Compound	Space group	System	measured	Theory	Remark	Result
MoWN2	P3m1	-	-	GGA-PBE	-	electronic DOS in a window of about ±0.4 eV centered on the Fermi energy 0.392 states/eV per atom
Ti₂PBr	P6̄m2	(112̄0) surface plane, film thickness 8.4 Å	-	vdW-DF2	-	electronic DOS in a window of about ±0.2 eV centered on the Fermi energy 0.796 states/eV per atom
GeSi5N8	I-4	neutral O interstitial, 28-atom cell	-	GGA-PBE	-	largest displacement of a host atom 0.523 angstrom
SnSTe	P3m1	free-standing 2D crystal, 1 ML	-	WC	-	calculated energy gap 0.00 eV
Zn₃InAlO₆	R3m	Tl-on-Zn substitution (site 1 of 3), substitution level 1/12	-	GGA-PBE	doubtful	net spin magnetisation per cell 0.125 μ_B; maximum local spin moment 0.026 μ_B
ScInGa₂Al₂N₆	Cm	-	-	r2SCAN meta-GGA	-	density ρ 4.947 g/cm³; average nearest-neighbour interatomic distance 1.945 angstrom; lattice constant a 11.93 angstrom; lattice parameter b 3.271 angstrom; c 7.771 angstrom; conventional unit cell angle β 104.6 degrees
TiSSe	P6₃mc	free-standing 2D crystal, layer count 2	-	DFT-LDA	-	electronic DOS in a window of about ±0.2 eV centered on the Fermi energy 0.274 states/eV per atom
ordered InSe₀.₅S₀.₅	R3m	-	-	HSE06@PBE	-	calculated largest E_g near the Fermi energy 1.116 eV; calculated occupied-unoccupied gap 1.116 eV
ordered HgS₀.₅Se₀.₅	P3m1	-	-	GGA-PBEsol	-	Voigt–Reuss–Hill shear modulus 14.42 GPa; E_Hill 39.83 GPa; single-crystal elastic constant C11 75.96 GPa; single-crystal elastic constant C12 48.72 GPa; single-crystal elastic constant C13 40.63 GPa; single-crystal elastic constant C33 88.74 GPa
fergusonite LaNbO4	C2/c	(010) surface, 17.1 Å film	bulk LaNbO4 (monoclinic fergusonite, C2/c): band gap 4.35 eV (powder, UV-vis diffuse reflectance)	GGA-PBEsol	-	calculated energy gap 3.53 eV
SnGeSb₄Te₈	Cm	free-standing 2D crystal, 1 ML	-	r2SCAN meta-GGA	doubtful	E_vac − E_VBM 5.08 eV
C15 HfFe₂	-	neutral Fe antisite on the Hf site, supercell of 24 atoms	-	GGA-PBE	-	electronic DOS in a window of about ±0.4 eV centered on the Fermi energy 0.835 states/eV per atom; spin polarisation of the electronic states near the Fermi level -9.72 %; net spin magnetisation per cell 30.02 μ_B; maximum local spin moment 2.847 μ_B
GeBiSbTe4	R3m	sheet, 2 layers	bulk GeBiSbTe4 (trigonal, R-3m): band gap 0.2 eV	MS2	-	calculated energy gap 0.59 eV
2H-SiC	P63mc	(10-10) surface, 8.0 Å film, hydrogen-capped	-	r²SCAN+D4	doubtful: it includes the strain energy of another functional's geometry	surface energy γ relative to the bulk crystal and gas-phase H₂ 0.156 J m-2
ordered Ge₀.₄Sn₀.₆	C2/m	Bi-on-Ge substitution (site 1 of 2), substitution level 1/12	-	r2SCAN meta-GGA	-	electronic DOS in a window of about ±0.4 eV centered on the Fermi energy 0.176 states/eV per atom
Hf4AuCu	C2/m	(100) surface, 22.9 Å film	-	revPBE	-	electronic DOS in a window of about ±0.2 eV centered on the Fermi energy 0.993 states/eV per atom
rock salt silver(I) chloride	Fm3̄m	(001) surface plane, film thickness 16.3 Å	-	GGA-PBEsol	-	surface energy 0.20 J m-2
ordered Sn₀.₂₅Si₀.₂₅Ge₀.₅	R3m	-	-	GGA-PBE	doubtful	electronic DOS in a window of about ±0.2 eV centered on the Fermi energy 0.047 states/eV per atom
KCu₃O₂	R3̄m	neutral native Cu interstitial, vs. pure elements, 24 atoms/cell	-	PBE+D3	doubtful: it includes the strain energy of another functional's geometry	formation energy 1.38 eV
Li₂IrReO₆	R3	Ta-on-Re substitution, substitution level 1/4	-	PET-OMAD-S (machine-learned potential)	-	substitution energy E_sub -3.56 eV
InGaAlAs3	Imm2	(010) surface, 8.3 Å film	-	HSE06@PBE	-	calculated min. direct gap 1.725 eV
face-centered cubic metallic rhodium	-	neutral vacancy, supercell of 27 atoms	-	GGA-PBEsol	-	avg. 1NN radial relaxation around the defect (+ outward, − inward) -0.028 angstrom; largest displacement of a host atom 0.028 angstrom
Pb₃S₂Se	I4/mmm	(110) surface plane, film thickness 11.9 Å	-	GGA-PBEsol	-	average nearest-neighbour interatomic distance 2.764 angstrom; slab thickness d between the centres of the outermost atoms 9.042 angstrom; minimum interatomic distance 2.706 angstrom
Al₃N₂As	Cm	Ge-on-As substitution, substitution level 1/5	-	SevenNet-l3i5 (machine-learned potential)	-	substitution energy E_sub 1.11 eV